Simulation summary

## V2W (P-3m1)
PBEsol results
volume per atom: 13.9 A^3/atom

## ZrTi2S2Se4 (No. 156)
HSE06+D3(BJ) results
volume per atom: 20.6 A^3/atom

## Sc2CuAgSn2S6 (No. 8)
HSE06 results
volume per atom: 22.0 A^3/atom

## In5AlN4As2 (P3m1)
HSE06 results
volume per atom: 18.3 A^3/atom

## HfRh2Ni (No. 123)
PBEsol results
volume per atom: 14.1 A^3/atom

## Ca2RhNiZn (No. 44), under 3 GPa pressure
r2SCAN+rVV10 results
volume per atom: 18.5 A^3/atom

## Hf5Cd (No. 123)
TM results
volume per atom: 21.5 A^3/atom

## zinc-blende Si0.5Ge0.5
mBEEF results
volume per atom: 21.2 A^3/atom

## Ag2Si (No. 166)
HSE06 results
volume per atom: 17.6 A^3/atom

## TaFePtPd (No. 119), (001) biaxial strain, ε = +1%
r2SCAN results
volume per atom: 14.9 A^3/atom

## CaAuAl (No. 129)
OFR2 results
volume per atom: 21.6 A^3/atom

## Cu3AsSe4 (P-43m), at 0.5 GPa
PBEsol+D3(BJ) results
volume per atom: 20.2 A^3/atom

## ordered Sn0.4Si0.6 (No. 44)
HISS results
volume per atom: 25.1 A^3/atom

## Mg2HgZnTe2Se2 (No. 25)
LDA results
volume per atom: 27.9 A^3/atom

## Ba2SrPbPt2O6 (No. 8), (010) biaxial strain, ε = -1.6%
HSE06 results
volume per atom: 16.1 A^3/atom

## ScRhPdCd (No. 216)
r2SCAN+rVV10 results
volume per atom: 16.4 A^3/atom

## CaIrFeGe2 (No. 22)
PBEsol results
remark: doubtful: it relaxed to a cell whose proportions differ from the given one's by over 8%
volume per atom: 16.9 A^3/atom

## AuMg3Zn2 (No. 38)
HSE06 results
volume per atom: 17.6 A^3/atom

## AsTeS2 (No. 1)
PET-OMat-S+D3(BJ) (machine-learned potential) results
volume per atom: 25.5 A^3/atom

## Ti2Zr3WC3 (No. 156)
HSE06 results
volume per atom: 15.0 A^3/atom

## Sn2Pb3Se2Te3 (No. 160)
SG4 results
volume per atom: 30.1 A^3/atom

## tetragonal scheelite LuNbO4
PET-OMAD-S (machine-learned potential) results
volume per atom: 11.8 A^3/atom

## Cd4HgZnTe6 (No. 156)
PBEsol results
volume per atom: 33.2 A^3/atom

## PtAu3 (No. 47)
LDA results
volume per atom: 16.3 A^3/atom

## CsAgI2 (No. 129)
r2SCAN+D3(BJ)+SOC results
volume per atom: 42.0 A^3/atom

## CoNiW2As4 (No. 164)
SevenNet-l3i5 (machine-learned potential) results
volume per atom: 15.3 A^3/atom

## ScZrSi2Bi2 (No. 99)
HISS results
volume per atom: 21.5 A^3/atom

## W2AlNi (No. 25)
HSE06 results
volume per atom: 14.2 A^3/atom

## Ni2Pt2Al (C2/m)
EAM (force field) results
volume per atom: 13.2 A^3/atom

## CaMg2Bi2 (P-3m1), at 1 GPa
WC results
volume per atom: 28.9 A^3/atom
measured: CaMg2Bi2 (P-3m1) at ambient pressure: volume = 29.57 Å³/atom (173 K, diffraction)

## ordered Cd0.75Zn0.25O (No. 215)
MS-B86bl results
volume per atom: 15.7 A^3/atom

## Cs2PuCl6 (No. 164)
PBEsol results
volume per atom: 31.5 A^3/atom
measured: volume = 32.26 Å³/atom (diffraction)